{"formula": "CoGeS", "sg": "#14", "case": "(100) face, top layer Ge, then Co, from the bulk band edges", "xc": "HSE06", "valence band maximum below the vacuum level [eV]": 4.2}
{"formula": "LaSi2P6", "sg": "#36", "case": "(110) face, top layer P, then 2 P, from the bulk band edges", "xc": "r2SCAN", "valence band maximum below the vacuum level [eV]": 5.1}
{"formula": "Bi(TeO3)I", "sg": "#14", "case": "(210) face, top layer Bi, then BiTeO2, from the bulk band edges", "xc": "r2SCAN+rVV10", "valence band maximum below the vacuum level [eV]": 5.6}
{"formula": "CdGa4Sb4S", "sg": "#160", "case": "(01-120) face, top layer CdS, then Ga4Sb4, from the bulk band edges", "xc": "HSE06", "valence band maximum below the vacuum level [eV]": 4.8}
{"formula": "trigonal Se", "sg": "#152", "case": "(01-11) face, top layer a half layer of Se, then Se and Se, from the bulk band edges", "experiment": "Se (P3121): ionisation energy 6 eV (photoemission threshold)", "xc": "r2SCAN+rVV10", "valence band maximum below the vacuum level [eV]": 5.2}
{"formula": "β-SnSe", "case": "(010) face, top layer Sn, then Se, from the bulk band edges", "experiment": "SnSe (orthorhombic (GeS-type, Pnma)): ionisation energy 4.92 eV ((100) face, XPS secondary cut-off)", "xc": "HSE06", "valence band maximum below the vacuum level [eV]": 4.3}
{"formula": "Sr2Cu2ZnO2S2", "sg": "#139", "case": "(001) face, top layer a half layer of S, then 2 Cu, from the bulk band edges", "xc": "HSE06", "valence band maximum below the vacuum level [eV]": 7.0}
{"formula": "cinnabar-type HgO", "case": "(11-20) face, top layer O, then 2 Hg, from the bulk band edges", "xc": "HSE06", "valence band maximum below the vacuum level [eV]": 7.5}
{"formula": "Ba2DyNbO6", "sg": "Fm-3m", "case": "(100) surface, ending in O over 2 Ba, from the bulk band edges", "xc": "HSE06", "remark": "4f levels left out", "valence band maximum below the vacuum level [eV]": 5.0}
{"formula": "AgAlSeS", "sg": "I212121", "case": "(110) surface, ending in S over AgAl, from the bulk band edges", "xc": "r2SCAN", "valence band maximum below the vacuum level [eV]": 6.2}
{"formula": "Ba3Sb4", "sg": "#43", "case": "(130) face, top layer 0.5 Ba (out of 3 Ba), then a half layer of Sb, a half layer of Sb and Sb, from the bulk band edges", "xc": "HSE06", "valence band maximum below the vacuum level [eV]": 3.8}
{"formula": "BaAg2CuV2O8", "sg": "P-1", "case": "(001) surface, ending in half a plane of Cu over O, O, Ag, O, V, O and Ba, from the bulk band edges", "xc": "HSE06", "valence band maximum below the vacuum level [eV]": 6.7}
{"formula": "C4H14MnN8O6", "sg": "#2", "case": "(121) face, top layer O, then H, from the bulk band edges", "xc": "HSE06", "valence band maximum below the vacuum level [eV]": 6.6}
{"formula": "BaCdSbF", "sg": "#129", "case": "(100) face, top layer BaCdSbF, then BaCdSbF, from the bulk band edges", "xc": "r2SCAN+rVV10", "valence band maximum below the vacuum level [eV]": 3.5}
{"formula": "VP2O7", "sg": "#4", "case": "(10-1) face, top layer O (out of 3 O), then O, P2O, 2 O (out of 3 O) and O, from the bulk band edges", "xc": "r2SCAN+U", "valence band maximum below the vacuum level [eV]": 9.7}
{"formula": "NaAu(CN3S2)2·3H2O", "sg": "#2", "case": "(001) face, top layer H, then O, from the bulk band edges", "xc": "r2SCAN+rVV10", "valence band maximum below the vacuum level [eV]": 4.9}
{"formula": "K4CdCl6", "sg": "#167", "case": "(01-12) face, top layer Cl, then 2 K, from the bulk band edges", "xc": "HSE06", "valence band maximum below the vacuum level [eV]": 7.8}
{"formula": "Rb2Pb(SeO4)2", "sg": "R-3m", "case": "(01-12) surface, ending in O over Rb, from the bulk band edges", "xc": "HSE06", "valence band maximum below the vacuum level [eV]": 7.1}
{"formula": "As2Se3", "sg": "#12", "case": "(100) face, top layer Se, then As, from the bulk band edges", "xc": "r2SCAN+rVV10", "valence band maximum below the vacuum level [eV]": 5.2}
{"formula": "SrO2", "sg": "#139", "case": "(110) face, top layer SrO2, then SrO2, from the bulk band edges", "xc": "HSE06", "valence band maximum below the vacuum level [eV]": 4.5}
{"formula": "BaCa2Te3", "sg": "#164", "case": "(10-10) face, top layer a half layer of BaTe, then CaTe, from the bulk band edges", "xc": "HSE06", "valence band maximum below the vacuum level [eV]": 4.6}
{"formula": "BaMgNiF6", "sg": "#163", "case": "(10-11) face, top layer F, then Ni and F, from the bulk band edges", "xc": "HSE06", "valence band maximum below the vacuum level [eV]": 8.0}
{"formula": "β-CaB4O7", "case": "(110) face, top layer BO, then 2 O, from the bulk band edges", "xc": "HSE06", "valence band maximum below the vacuum level [eV]": 8.1}
{"formula": "Sr2CaSnTe4", "sg": "#10", "case": "(10-1) face, top layer SrCaTe2, then SrSnTe2, from the bulk band edges", "xc": "r2SCAN+rVV10", "valence band maximum below the vacuum level [eV]": 4.3}